Relaxed structures from a DFT study of Se on Sb's site in InSb (F-43m)

They can include metastable forms and reference structures, such as a clean host or a free molecule. Learned potentials proposed many of the starting structures, and made any amorphous part.

A periodic cell (In27Sb26Se, charge +1), relaxed in r2SCAN+rVV10:
54
Lattice="9.7811 0 -9.7811 0 9.7811 -9.7811 9.7811 9.7811 0" pbc="T T T"
In 9.8 9.799 -19.551
Se 11.412 11.398 -17.933
Sb 14.673 14.668 -17.913
Sb 17.95 17.945 -17.915
In 13.039 9.794 -16.306
Sb 11.396 8.16 -14.684
Sb 8.159 11.398 -14.683
Sb 14.671 11.435 -14.675
Sb 11.435 14.671 -14.674
Sb 17.931 14.682 -14.671
Sb 14.677 17.937 -14.671
In 6.524 6.527 -13.043
In 9.788 9.787 -13.031
In 13.043 13.042 -13.023
Sb 11.392 4.886 -11.412
Sb 8.147 8.16 -11.418
Sb 14.665 8.158 -11.404
Sb 4.877 11.398 -11.402
Sb 11.413 11.414 -11.407
Sb 17.939 11.433 -11.405
Sb 8.154 14.669 -11.41
Sb 14.676 14.683 -11.415
Sb 11.43 17.94 -11.4
In 13.034 3.263 -9.772
In 9.782 6.54 -9.788
In 6.532 9.787 -9.778
In 13.038 9.786 -9.775
In 9.782 13.039 -9.781
In 16.286 13.04 -9.781
In 13.037 16.283 -9.776
Sb 8.154 4.889 -8.177
Sb 4.877 8.161 -8.171
Sb 11.411 8.152 -8.152
Sb 8.156 11.412 -8.151
Sb 14.668 11.414 -8.152
Sb 11.412 14.661 -8.151
In 3.262 3.257 -6.518
In 9.781 3.271 -6.52
In 6.522 6.524 -6.514
In 13.047 6.537 -6.522
In 9.788 9.784 -6.526
In 16.292 9.784 -6.527
In 6.542 13.041 -6.521
In 9.79 16.286 -6.525
Sb 4.891 4.888 -4.895
Sb 8.158 8.156 -4.9
Sb 11.411 11.411 -4.895
In 6.521 3.266 -3.259
In 3.275 6.522 -3.26
In 9.771 6.523 -3.26
In 6.524 9.763 -3.259
In 13.04 9.781 -3.273
In 9.782 13.04 -3.278
In 6.526 6.526 -0.01

A periodic cell (In27Sb26Se, charge -1), relaxed in r2SCAN+rVV10:
54
Lattice="9.7811 0 -9.7811 0 9.7811 -9.7811 9.7811 9.7811 0" pbc="T T T"
Se 11.371 11.383 -17.965
Sb 14.62 14.644 -17.984
Sb 17.921 17.924 -17.924
In 9.77 12.933 -16.36
In 9.776 6.516 -16.288
In 6.527 9.775 -16.274
In 16.267 13.053 -16.322
In 13.033 16.277 -16.315
Sb 11.398 8.173 -14.676
Sb 8.153 11.413 -14.655
Sb 14.619 11.393 -14.727
Sb 11.363 14.646 -14.726
Sb 17.924 14.649 -14.673
Sb 14.66 17.907 -14.681
In 16.283 9.794 -13.064
In 13.024 13.053 -13.08
In 9.797 3.277 -13.014
In 6.526 6.516 -13.038
In 3.287 9.776 -13.034
In 9.77 9.782 -13.034
Sb 11.44 4.896 -11.379
Sb 8.168 8.137 -11.403
Sb 14.66 8.149 -11.433
Sb 4.909 11.417 -11.414
Sb 11.414 11.423 -11.417
Sb 17.939 11.402 -11.404
Sb 8.138 14.677 -11.427
Sb 14.671 14.65 -11.421
Sb 11.417 17.925 -11.421
In 6.548 3.278 -9.766
In 3.275 6.517 -9.787
In 9.791 6.515 -9.772
In 0.028 9.767 -9.75
In 6.537 9.784 -9.804
In 13.054 9.793 -9.786
In 3.202 12.927 -9.788
In 9.78 13.056 -9.787
Sb 4.891 8.181 -8.174
Sb 8.149 11.424 -8.154
Sb 8.182 4.898 -8.125
Sb 11.417 8.169 -8.149
Sb 14.69 11.414 -8.143
Sb 11.418 14.677 -8.145
In 6.487 6.522 -6.551
In 3.159 9.78 -6.625
In 3.268 3.256 -6.514
In 9.78 9.794 -6.513
Sb 4.893 4.903 -4.891
Sb 8.132 8.15 -4.908
Sb 11.419 11.415 -4.873
In 6.51 3.254 -3.276
In 3.235 6.518 -3.29
In 9.777 6.517 -3.277
In 6.507 6.515 -0.006

A periodic cell (In27Sb26Se, atomic moments summing to 0.5 μB), relaxed in r2SCAN+rVV10:
54
Lattice="9.7811 0 -9.7811 0 9.7811 -9.7811 9.7811 9.7811 0" pbc="T T T"
In 9.821 9.803 -19.525
Se 11.413 11.406 -17.932
Sb 14.66 14.67 -17.939
Sb 17.946 17.947 -17.916
In 6.52 9.788 -16.292
In 13.006 9.798 -16.34
In 9.792 13.003 -16.324
Sb 11.403 8.168 -14.678
Sb 8.159 11.414 -14.673
Sb 14.661 11.422 -14.686
Sb 11.406 14.669 -14.687
Sb 17.932 14.671 -14.671
Sb 14.671 17.932 -14.674
In 9.791 3.269 -13.038
In 6.523 6.524 -13.041
In 3.272 9.787 -13.044
In 9.775 9.784 -13.036
In 13.037 13.048 -13.043
Sb 11.417 4.892 -11.398
Sb 8.153 8.151 -11.41
Sb 14.669 8.154 -11.413
Sb 4.89 11.414 -11.404
Sb 11.412 11.414 -11.413
Sb 17.947 11.422 -11.396
Sb 8.148 14.674 -11.415
Sb 14.674 14.671 -11.414
Sb 11.427 17.945 -11.402
In 6.524 3.27 -9.771
In 3.266 6.515 -9.778
In 9.783 6.526 -9.783
In 6.528 9.786 -9.789
In 13.043 9.785 -9.78
In 3.24 13.003 -9.77
In 9.78 13.044 -9.785
Sb 4.886 8.169 -8.164
Sb 11.413 8.155 -8.152
Sb 8.153 11.415 -8.152
Sb 14.674 11.414 -8.151
Sb 11.413 14.669 -8.152
Sb 8.169 4.892 -8.148
In 3.264 3.26 -6.517
In 0.006 6.514 -6.516
In 6.511 6.522 -6.526
In 13.044 6.523 -6.521
In 9.784 9.784 -6.522
In 6.522 13.049 -6.529
Sb 4.892 4.893 -4.891
Sb 8.15 8.153 -4.898
Sb 11.412 11.414 -4.889
In 6.518 3.258 -3.264
In 3.261 6.522 -3.271
In 9.777 6.527 -3.256
In 6.525 9.777 -3.259
In 6.53 6.53 -0.003

A periodic cell (In64Sb63Se, charge +1), relaxed in r2SCAN+rVV10:
128
Lattice="-13.0415 0 13.0415 0 13.0415 13.0415 -13.0415 13.0415 0" pbc="T T T"
In -6.521 6.52 0.006
In -3.252 6.512 3.263
In -6.534 9.794 3.266
Sb -4.891 4.888 4.886
Sb -8.153 8.147 4.888
Sb -11.431 11.427 4.873
Sb -14.655 14.65 4.874
In -6.52 0.006 6.521
In -3.25 3.265 6.51
In -13.033 6.52 6.52
In -6.518 6.521 6.522
In -0.004 6.512 6.511
In -16.299 9.782 6.518
In -9.773 9.793 6.509
In -3.262 9.777 6.521
In -13.039 13.042 6.54
In -6.529 13.035 6.512
In -9.779 16.302 6.543
Sb -8.153 4.887 8.149
Sb -11.403 8.152 8.149
Sb -4.89 8.15 8.151
Sb -14.675 11.41 8.153
Sb -8.152 11.413 8.154
Sb -17.934 14.679 8.152
Sb -11.41 14.671 8.16
Sb -14.668 17.929 8.151
In -6.534 3.265 9.794
In -16.302 6.522 9.779
In -9.775 6.511 9.791
In -3.262 6.521 9.779
In -19.562 9.781 9.781
In -13.036 9.783 9.779
In -6.518 9.778 9.781
In -0.007 9.793 9.794
In -16.302 13.049 9.78
In -9.779 13.039 9.788
In -3.247 13.034 9.794
In -13.044 16.302 9.787
In -6.521 16.296 9.781
In -9.787 19.561 9.781
Sb -11.435 4.875 11.425
Sb -14.675 8.157 11.406
Sb -8.152 8.151 11.415
Sb -17.928 11.41 11.405
Sb -11.413 11.412 11.412
Sb -4.891 11.412 11.415
Sb -21.21 14.649 11.428
Sb -14.669 14.668 11.413
Sb -8.152 14.673 11.413
Sb -17.93 17.928 11.414
Sb -11.409 17.928 11.412
Sb -14.669 21.188 11.414
In -13.042 6.544 13.039
In -6.529 6.51 13.038
In -16.304 9.783 13.045
In -9.779 9.787 13.04
In -3.245 9.794 13.037
In -19.543 13.041 13.042
In -13.039 13.043 13.043
In -6.528 13.039 13.04
In -16.296 16.301 13.039
In -9.783 16.298 13.044
In -3.283 16.301 13.039
In -13.043 19.552 13.039
In -9.782 22.799 13.042
In -26.063 13.06 13.058
In -22.834 16.296 13.05
Sb -14.658 4.877 14.645
Sb -21.21 11.428 14.65
Sb -17.935 8.154 14.676
Sb -11.411 8.16 14.671
Sb -14.67 11.412 14.668
Sb -8.152 11.412 14.673
Se -24.453 14.676 14.674
Sb -17.923 14.67 14.671
Sb -11.411 14.67 14.671
Sb -4.899 14.671 14.671
Sb -21.207 17.915 14.694
Sb -14.67 17.927 14.673
Sb -8.151 17.927 14.669
Sb -17.928 21.194 14.665
Sb -11.41 21.177 14.672
Sb -14.65 24.471 14.692
In -13.037 3.262 16.297
In -9.779 6.543 16.301
In -13.043 9.787 16.302
In -6.518 9.782 16.295
In -16.294 13.039 16.303
In -9.783 13.042 16.299
In -3.279 13.041 16.299
In -22.835 13.056 16.289
In -19.54 16.302 16.303
In -13.039 16.298 16.3
In -6.527 16.301 16.304
In -16.299 19.562 16.296
In -9.778 19.551 16.305
In -13.039 22.801 16.301
Sb -14.669 8.15 17.927
Sb -17.929 11.413 17.93
Sb -11.409 11.411 17.928
Sb -21.207 14.692 17.917
Sb -14.669 14.671 17.93
Sb -8.152 14.667 17.93
Sb -24.427 17.919 17.918
Sb -17.926 17.935 17.935
Sb -11.412 17.926 17.932
Sb -21.187 21.197 17.934
Sb -14.672 21.186 17.935
Sb -17.934 24.451 17.934
In -9.787 9.78 19.562
In -13.042 13.038 19.555
In -16.301 16.295 19.562
In -9.778 16.3 19.557
In -19.559 19.564 19.562
Sb -14.669 11.412 21.189
Sb -17.929 14.664 21.195
Sb -11.411 14.669 21.184
Sb -21.187 17.936 21.196
Sb -14.674 17.936 21.186
Sb -24.459 21.194 21.195
Sb -17.93 21.196 21.19
Sb -21.189 24.449 21.187
In -9.781 13.038 22.803
In -13.043 16.301 22.8
Sb -17.936 17.936 24.448
Sb -21.189 21.187 24.449
Sb -14.653 14.692 24.47
Sb -24.432 24.469 24.471

A periodic cell (In27Sb26Se, charge +1), relaxed in HSE06:
54
Lattice="9.7811 0 -9.7811 0 9.7811 -9.7811 9.7811 9.7811 0" pbc="T T T"
In 9.8 9.799 -19.551
Se 11.412 11.398 -17.933
Sb 14.673 14.668 -17.913
Sb 17.95 17.945 -17.915
In 13.039 9.794 -16.306
Sb 11.396 8.16 -14.684
Sb 8.159 11.398 -14.683
Sb 14.671 11.435 -14.675
Sb 11.435 14.671 -14.674
Sb 17.931 14.682 -14.671
Sb 14.677 17.937 -14.671
In 6.524 6.527 -13.043
In 9.788 9.787 -13.031
In 13.043 13.042 -13.023
Sb 11.392 4.886 -11.412
Sb 8.147 8.16 -11.418
Sb 14.665 8.158 -11.404
Sb 4.877 11.398 -11.402
Sb 11.413 11.414 -11.407
Sb 17.939 11.433 -11.405
Sb 8.154 14.669 -11.41
Sb 14.676 14.683 -11.415
Sb 11.43 17.94 -11.4
In 13.034 3.263 -9.772
In 9.782 6.54 -9.788
In 6.532 9.787 -9.778
In 13.038 9.786 -9.775
In 9.782 13.039 -9.781
In 16.286 13.04 -9.781
In 13.037 16.283 -9.776
Sb 8.154 4.889 -8.177
Sb 4.877 8.161 -8.171
Sb 11.411 8.152 -8.152
Sb 8.156 11.412 -8.151
Sb 14.668 11.414 -8.152
Sb 11.412 14.661 -8.151
In 3.262 3.257 -6.518
In 9.781 3.271 -6.52
In 6.522 6.524 -6.514
In 13.047 6.537 -6.522
In 9.788 9.784 -6.526
In 16.292 9.784 -6.527
In 6.542 13.041 -6.521
In 9.79 16.286 -6.525
Sb 4.891 4.888 -4.895
Sb 8.158 8.156 -4.9
Sb 11.411 11.411 -4.895
In 6.521 3.266 -3.259
In 3.275 6.522 -3.26
In 9.771 6.523 -3.26
In 6.524 9.763 -3.259
In 13.04 9.781 -3.273
In 9.782 13.04 -3.278
In 6.526 6.526 -0.01

A periodic cell (In27Sb26Se, net moment 1 μB), relaxed in HSE06:
54
Lattice="9.7811 0 -9.7811 0 9.7811 -9.7811 9.7811 9.7811 0" pbc="T T T"
In 9.821 9.803 -19.525
Se 11.413 11.406 -17.932
Sb 14.66 14.67 -17.939
Sb 17.946 17.947 -17.916
In 6.52 9.788 -16.292
In 13.006 9.798 -16.34
In 9.792 13.003 -16.324
Sb 11.403 8.168 -14.678
Sb 8.159 11.414 -14.673
Sb 14.661 11.422 -14.686
Sb 11.406 14.669 -14.687
Sb 17.932 14.671 -14.671
Sb 14.671 17.932 -14.674
In 9.791 3.269 -13.038
In 6.523 6.524 -13.041
In 3.272 9.787 -13.044
In 9.775 9.784 -13.036
In 13.037 13.048 -13.043
Sb 11.417 4.892 -11.398
Sb 8.153 8.151 -11.41
Sb 14.669 8.154 -11.413
Sb 4.89 11.414 -11.404
Sb 11.412 11.414 -11.413
Sb 17.947 11.422 -11.396
Sb 8.148 14.674 -11.415
Sb 14.674 14.671 -11.414
Sb 11.427 17.945 -11.402
In 6.524 3.27 -9.771
In 3.266 6.515 -9.778
In 9.783 6.526 -9.783
In 6.528 9.786 -9.789
In 13.043 9.785 -9.78
In 3.24 13.003 -9.77
In 9.78 13.044 -9.785
Sb 4.886 8.169 -8.164
Sb 11.413 8.155 -8.152
Sb 8.153 11.415 -8.152
Sb 14.674 11.414 -8.151
Sb 11.413 14.669 -8.152
Sb 8.169 4.892 -8.148
In 3.264 3.26 -6.517
In 0.006 6.514 -6.516
In 6.511 6.522 -6.526
In 13.044 6.523 -6.521
In 9.784 9.784 -6.522
In 6.522 13.049 -6.529
Sb 4.892 4.893 -4.891
Sb 8.15 8.153 -4.898
Sb 11.412 11.414 -4.889
In 6.518 3.258 -3.264
In 3.261 6.522 -3.271
In 9.777 6.527 -3.256
In 6.525 9.777 -3.259
In 6.53 6.53 -0.003

A periodic cell (In27Sb26Se, charge -1), relaxed in HSE06:
54
Lattice="9.7811 0 -9.7811 0 9.7811 -9.7811 9.7811 9.7811 0" pbc="T T T"
Se 11.371 11.383 -17.965
Sb 14.62 14.644 -17.984
Sb 17.921 17.924 -17.924
In 9.77 12.933 -16.36
In 9.776 6.516 -16.288
In 6.527 9.775 -16.274
In 16.267 13.053 -16.322
In 13.033 16.277 -16.315
Sb 11.398 8.173 -14.676
Sb 8.153 11.413 -14.655
Sb 14.619 11.393 -14.727
Sb 11.363 14.646 -14.726
Sb 17.924 14.649 -14.673
Sb 14.66 17.907 -14.681
In 16.283 9.794 -13.064
In 13.024 13.053 -13.08
In 9.797 3.277 -13.014
In 6.526 6.516 -13.038
In 3.287 9.776 -13.034
In 9.77 9.782 -13.034
Sb 11.44 4.896 -11.379
Sb 8.168 8.137 -11.403
Sb 14.66 8.149 -11.433
Sb 4.909 11.417 -11.414
Sb 11.414 11.423 -11.417
Sb 17.939 11.402 -11.404
Sb 8.138 14.677 -11.427
Sb 14.671 14.65 -11.421
Sb 11.417 17.925 -11.421
In 6.548 3.278 -9.766
In 3.275 6.517 -9.787
In 9.791 6.515 -9.772
In 0.028 9.767 -9.75
In 6.537 9.784 -9.804
In 13.054 9.793 -9.786
In 3.202 12.927 -9.788
In 9.78 13.056 -9.787
Sb 4.891 8.181 -8.174
Sb 8.149 11.424 -8.154
Sb 8.182 4.898 -8.125
Sb 11.417 8.169 -8.149
Sb 14.69 11.414 -8.143
Sb 11.418 14.677 -8.145
In 6.487 6.522 -6.551
In 3.159 9.78 -6.625
In 3.268 3.256 -6.514
In 9.78 9.794 -6.513
Sb 4.893 4.903 -4.891
Sb 8.132 8.15 -4.908
Sb 11.419 11.415 -4.873
In 6.51 3.254 -3.276
In 3.235 6.518 -3.29
In 9.777 6.517 -3.277
In 6.507 6.515 -0.006

A periodic cell (In27Sb26Se, charge +1), relaxed in DD-RSH-CAM:
54
Lattice="9.7811 0 -9.7811 0 9.7811 -9.7811 9.7811 9.7811 0" pbc="T T T"
In 9.8 9.799 -19.551
Se 11.412 11.398 -17.933
Sb 14.673 14.668 -17.913
Sb 17.95 17.945 -17.915
In 13.039 9.794 -16.306
Sb 11.396 8.16 -14.684
Sb 8.159 11.398 -14.683
Sb 14.671 11.435 -14.675
Sb 11.435 14.671 -14.674
Sb 17.931 14.682 -14.671
Sb 14.677 17.937 -14.671
In 6.524 6.527 -13.043
In 9.788 9.787 -13.031
In 13.043 13.042 -13.023
Sb 11.392 4.886 -11.412
Sb 8.147 8.16 -11.418
Sb 14.665 8.158 -11.404
Sb 4.877 11.398 -11.402
Sb 11.413 11.414 -11.407
Sb 17.939 11.433 -11.405
Sb 8.154 14.669 -11.41
Sb 14.676 14.683 -11.415
Sb 11.43 17.94 -11.4
In 13.034 3.263 -9.772
In 9.782 6.54 -9.788
In 6.532 9.787 -9.778
In 13.038 9.786 -9.775
In 9.782 13.039 -9.781
In 16.286 13.04 -9.781
In 13.037 16.283 -9.776
Sb 8.154 4.889 -8.177
Sb 4.877 8.161 -8.171
Sb 11.411 8.152 -8.152
Sb 8.156 11.412 -8.151
Sb 14.668 11.414 -8.152
Sb 11.412 14.661 -8.151
In 3.262 3.257 -6.518
In 9.781 3.271 -6.52
In 6.522 6.524 -6.514
In 13.047 6.537 -6.522
In 9.788 9.784 -6.526
In 16.292 9.784 -6.527
In 6.542 13.041 -6.521
In 9.79 16.286 -6.525
Sb 4.891 4.888 -4.895
Sb 8.158 8.156 -4.9
Sb 11.411 11.411 -4.895
In 6.521 3.266 -3.259
In 3.275 6.522 -3.26
In 9.771 6.523 -3.26
In 6.524 9.763 -3.259
In 13.04 9.781 -3.273
In 9.782 13.04 -3.278
In 6.526 6.526 -0.01

A periodic cell (In27Sb26Se, net moment 1 μB), relaxed in DD-RSH-CAM:
54
Lattice="9.7811 0 -9.7811 0 9.7811 -9.7811 9.7811 9.7811 0" pbc="T T T"
In 9.821 9.803 -19.525
Se 11.413 11.406 -17.932
Sb 14.66 14.67 -17.939
Sb 17.946 17.947 -17.916
In 6.52 9.788 -16.292
In 13.006 9.798 -16.34
In 9.792 13.003 -16.324
Sb 11.403 8.168 -14.678
Sb 8.159 11.414 -14.673
Sb 14.661 11.422 -14.686
Sb 11.406 14.669 -14.687
Sb 17.932 14.671 -14.671
Sb 14.671 17.932 -14.674
In 9.791 3.269 -13.038
In 6.523 6.524 -13.041
In 3.272 9.787 -13.044
In 9.775 9.784 -13.036
In 13.037 13.048 -13.043
Sb 11.417 4.892 -11.398
Sb 8.153 8.151 -11.41
Sb 14.669 8.154 -11.413
Sb 4.89 11.414 -11.404
Sb 11.412 11.414 -11.413
Sb 17.947 11.422 -11.396
Sb 8.148 14.674 -11.415
Sb 14.674 14.671 -11.414
Sb 11.427 17.945 -11.402
In 6.524 3.27 -9.771
In 3.266 6.515 -9.778
In 9.783 6.526 -9.783
In 6.528 9.786 -9.789
In 13.043 9.785 -9.78
In 3.24 13.003 -9.77
In 9.78 13.044 -9.785
Sb 4.886 8.169 -8.164
Sb 11.413 8.155 -8.152
Sb 8.153 11.415 -8.152
Sb 14.674 11.414 -8.151
Sb 11.413 14.669 -8.152
Sb 8.169 4.892 -8.148
In 3.264 3.26 -6.517
In 0.006 6.514 -6.516
In 6.511 6.522 -6.526
In 13.044 6.523 -6.521
In 9.784 9.784 -6.522
In 6.522 13.049 -6.529
Sb 4.892 4.893 -4.891
Sb 8.15 8.153 -4.898
Sb 11.412 11.414 -4.889
In 6.518 3.258 -3.264
In 3.261 6.522 -3.271
In 9.777 6.527 -3.256
In 6.525 9.777 -3.259
In 6.53 6.53 -0.003

A periodic cell (In27Sb26Se, charge -1), relaxed in DD-RSH-CAM:
54
Lattice="9.7811 0 -9.7811 0 9.7811 -9.7811 9.7811 9.7811 0" pbc="T T T"
Se 11.371 11.383 -17.965
Sb 14.62 14.644 -17.984
Sb 17.921 17.924 -17.924
In 9.77 12.933 -16.36
In 9.776 6.516 -16.288
In 6.527 9.775 -16.274
In 16.267 13.053 -16.322
In 13.033 16.277 -16.315
Sb 11.398 8.173 -14.676
Sb 8.153 11.413 -14.655
Sb 14.619 11.393 -14.727
Sb 11.363 14.646 -14.726
Sb 17.924 14.649 -14.673
Sb 14.66 17.907 -14.681
In 16.283 9.794 -13.064
In 13.024 13.053 -13.08
In 9.797 3.277 -13.014
In 6.526 6.516 -13.038
In 3.287 9.776 -13.034
In 9.77 9.782 -13.034
Sb 11.44 4.896 -11.379
Sb 8.168 8.137 -11.403
Sb 14.66 8.149 -11.433
Sb 4.909 11.417 -11.414
Sb 11.414 11.423 -11.417
Sb 17.939 11.402 -11.404
Sb 8.138 14.677 -11.427
Sb 14.671 14.65 -11.421
Sb 11.417 17.925 -11.421
In 6.548 3.278 -9.766
In 3.275 6.517 -9.787
In 9.791 6.515 -9.772
In 0.028 9.767 -9.75
In 6.537 9.784 -9.804
In 13.054 9.793 -9.786
In 3.202 12.927 -9.788
In 9.78 13.056 -9.787
Sb 4.891 8.181 -8.174
Sb 8.149 11.424 -8.154
Sb 8.182 4.898 -8.125
Sb 11.417 8.169 -8.149
Sb 14.69 11.414 -8.143
Sb 11.418 14.677 -8.145
In 6.487 6.522 -6.551
In 3.159 9.78 -6.625
In 3.268 3.256 -6.514
In 9.78 9.794 -6.513
Sb 4.893 4.903 -4.891
Sb 8.132 8.15 -4.908
Sb 11.419 11.415 -4.873
In 6.51 3.254 -3.276
In 3.235 6.518 -3.29
In 9.777 6.517 -3.277
In 6.507 6.515 -0.006
